Simulation summary

Compound & Space group & Case & Theory & Average volume per atom [Å3/atom] & experimental value \\
\hline
AgSbF9 & P1, no. 1 & - & r2SCAN+rVV10 & 13 & - \\
Sr2SiS4 & P21/m, no. 11 & - & r2SCAN+rVV10 & 24 & - \\
KCrCl3 & Cc, no. 9 & - & r2SCAN+U+rVV10 & 25 & - \\
Bi25O24Cl27 & Cm, no. 8 & - & r2SCAN+rVV10 & 24 & - \\
fluorite uranium dioxide & - & - & DFT (r2SCAN) & 14 & volume 13.63 Å³/atom (diffraction) \\
Ta7N9 & P-6, no. 174 & - & DFT-PBE & 11 & - \\
MgSiF6 (magnesium hexafluorosilicate) & P21/c, no. 14 & - & DFT (r2SCAN) & 11 & - \\
Mg2CrRuO6 & P-31c, no. 163 & - & r2SCAN+rVV10 & 10 & - \\
MgAu3 & I4/mmm, no. 139 & - & DFT-PBE & 18 & MgAu3 (Cmcm): volume 16.92 Å³/atom (diffraction) \\
NiAs-type CrSb & P63/mmc & - & r2SCANh & 21 & volume 19.88 Å³/atom (diffraction) \\
Y2Ni2Si & Immm & - & DFT (r2SCAN) & 18 & - \\
H5P3O10 & P1 & - & DFT (r2SCAN) & 10 & - \\
TcGaGe & I4mm, no. 107 & - & DFT (r2SCAN) & 14 & - \\
ThFe8Al4 & I4/mmm, no. 139 & - & DFT-PBE & 14 & - \\
CrS (chromium(II) sulfide) & R-3, no. 148 & - & r2SCAN+rVV10 & 19 & CrS (P63/mmc): volume 14.81 Å³/atom (diffraction) \\
Rb2KIrO6 & C2/m, no. 12 & - & DFT (r2SCAN) & 17 & - \\
Sc4Sn3S12 & P2/m, no. 10 & - & DFT (r2SCAN) & 23 & - \\
Ag2HgF12 & R-3, no. 148 & - & DFT-PBE & 17 & - \\
V2B & Cmcm & - & DFT (r2SCAN) & 10 & - \\
CaBe2Si2 & I4/mmm & - & DFT (r2SCAN) & 15 & - \\
Au2Ga2Bi & P63/mmc, no. 194 & - & DFT (r2SCAN) & 22 & - \\
KTl & R3m & - & DFT (r2SCAN) & 45 & - \\
TiSnF8 & P4/mmm & - & r2SCAN+rVV10 & 12 & - \\
Cs2ZrMo(CN)6 & Fm-3m, no. 225 & - & DFT (r2SCAN) & 20 & - \\
double perovskite Ba2LuSbO6 & - & nonmagnetic calculation & DFT (r2SCAN) & 15 & - \\
CdZn9 & P-6m2, no. 187 & - & DFT (r2SCAN) & 15 & - \\
thortveitite-type cobalt pyroarsenate & - & - & r2SCAN+U & 12 & Co2As2O7 (P-1): volume 11.81 Å³/atom (295 K, diffraction) \\
Ti5B6H6 & P-6m2, no. 187 & - & DFT-PBE & 7 & - \\
KTl3Cl4 & P4/mmm, no. 123 & - & r2SCAN+rVV10 & 27 & - \\
vacancy-ordered double perovskite Cs2PdBr6 & Fm-3m & - & r2SCAN+rVV10 & 33 & - \\
FeCo3H & Pm-3m & - & DFT (r2SCAN) & 9 & - \\
ErScIr4Si4 & P4mm, no. 99 & - & DFT-PBE & 16 & - \\